DFT results

r2SCAN run on ReCr2B (space group Cmcm) finished: average volume per atom = 11 Å³ per atom
r2SCAN run on Gd2Y3P4 (space group C2/m) finished: average volume per atom = 25 Å³ per atom
PBE run on CaMn7O12 (space group Im-3) finished: average volume per atom = 10 Å³ per atom [experiment: CaMn7O12 (R-3): volume = 10.01 Å³/atom (250 K, diffraction)]
r2SCAN run on CdGaF5 (space group Immm) finished: average volume per atom = 14 Å³ per atom
r2SCAN+rVV10 run on VLi4Br6F (space group I-4m2) finished: average volume per atom = 25 Å³ per atom
r2SCAN run on CdBiF6 (space group P42/m) finished: average volume per atom = 13 Å³ per atom
PBE run on SnRu4W3B2 (space group P4/mbm) finished: average volume per atom = 14 Å³ per atom
r2SCAN run on MoLi5As3 (space group C2/m) finished: average volume per atom = 18 Å³ per atom
PBE run on Be2Ir2Sr (space group I4/mmm) finished: average volume per atom = 18 Å³ per atom
r2SCAN+U run on VMnO3F3 (space group R3) finished: average volume per atom = 11 Å³ per atom
HSE06 run on ε-lutetium(III) sulfide finished: average volume per atom = 24 Å³ per atom
PBE run on CsYSe2O6 (space group P63mc) finished: average volume per atom = 22 Å³ per atom [experiment: CsYSe2O6 (Pa-3): volume = 17.10 Å³/atom (298 K, diffraction)]
PBE run on C14 Laves phase Au2K (space group P63/mmc) finished: average volume per atom = 24 Å³ per atom [experiment: volume = 22.34 Å³/atom (diffraction)]
r2SCAN run on Al2Mg2O5 (space group P21) finished: average volume per atom = 12 Å³ per atom
r2SCAN run on HfNi3H4 (space group I-42m) finished: average volume per atom = 8 Å³ per atom
HSEsol run on Ag2SrSiTe4 (space group I-42m) finished: average volume per atom = 30 Å³ per atom
r2SCAN run on RhFeAs (space group Pnma) finished: average volume per atom = 14 Å³ per atom
PBE run on LiSbF6 (space group P312) finished: average volume per atom = 13 Å³ per atom
r2SCAN run on NaB2F7 (space group C2) finished: average volume per atom = 14 Å³ per atom
r2SCAN+D3 run on Gd6Te2S7 (space group P-31m) finished: average volume per atom = 26 Å³ per atom
r2SCAN+rVV10 run on InLuS3 (space group P63mc) finished: average volume per atom = 25 Å³ per atom
r2SCAN+U+rVV10 run on Li3V2Mo4O11 (space group C2/m) finished: average volume per atom = 11 Å³ per atom
rev-vdW-DF2 run on BiTlSeBr2 (space group P21/m) finished: average volume per atom = 34 Å³ per atom
r2SCAN+rVV10 run on Rb2NiC2 (space group P-3m1) finished: average volume per atom = 24 Å³ per atom
r2SCAN+U run on iron(III) oxide (space group P-1) finished: average volume per atom = 11 Å³ per atom [experiment: Fe2O3 (R-3c): volume = 10.06 Å³/atom (diffraction)]
PBE run on Mn2ZrB2C (space group Cmmm) finished: average volume per atom = 10 Å³ per atom
r2SCAN run on Bi4Zn2Y3Na (space group P63/mmc) finished: average volume per atom = 28 Å³ per atom
r2SCAN run on Os4SrSi4 (space group P42/nmc) finished: average volume per atom = 16 Å³ per atom
r2SCAN+rVV10 run on Mg5Al2Po3Se5 (space group Cm) finished: average volume per atom = 30 Å³ per atom
r2SCAN run on FeCuLi2O4 (space group I-4m2) finished: average volume per atom = 9 Å³ per atom
r2SCAN run on MnNi3 (space group R-3m) finished: average volume per atom = 11 Å³ per atom [experiment: MnNi3 (Pm-3m): volume = 11.60 Å³/atom (diffraction)]
r2SCAN run on AlMn2Li (space group F-43m) finished: average volume per atom = 14 Å³ per atom